{"formula": "Li2NiMn2AlO8", "sg": "C2/m", "xc": "r²SCAN", "calculated band-gap energy [eV]": 1.0}
{"formula": "Cr5B3", "sg": "I4/mcm", "xc": "r²SCAN", "calculated band-gap energy [eV]": 0.0, "experiment": "band gap 0 eV (metallic, no gap)"}
{"formula": "Mg6Bi3As", "sg": "R-3", "xc": "HSE06 with spin-orbit coupling", "calculated band-gap energy [eV]": 0.4}
{"formula": "CsFeMoO5", "sg": "P31", "xc": "HSE", "calculated band-gap energy [eV]": 4.3}
{"formula": "Sr3RuSb3", "sg": "P1", "xc": "r²SCAN", "calculated band-gap energy [eV]": 0.0}
{"formula": "GaNbMoO7", "sg": "P-1", "xc": "r²SCAN+rVV10", "calculated band-gap energy [eV]": 2.6}
{"formula": "Cu2Au2TiO4", "sg": "R-3m", "xc": "r²SCAN+U", "calculated band-gap energy [eV]": 0.0}
{"formula": "HfWO4", "sg": "P21/c", "xc": "HSE", "calculated band-gap energy [eV]": 0.2}
{"formula": "mattagamite (CoTe2)", "xc": "r²SCAN+D4", "calculated band-gap energy [eV]": 0.0, "experiment": "band gap 0 eV (a metal, no gap)"}
{"formula": "CsTaSe3", "sg": "P63/mmc", "xc": "HSEsol", "calculated band-gap energy [eV]": 0.0}
{"formula": "AuNO3", "sg": "Cmcm", "xc": "HSE", "calculated band-gap energy [eV]": 1.9}
{"formula": "YBeVO4", "sg": "P21/m", "xc": "HSE", "calculated band-gap energy [eV]": 3.0}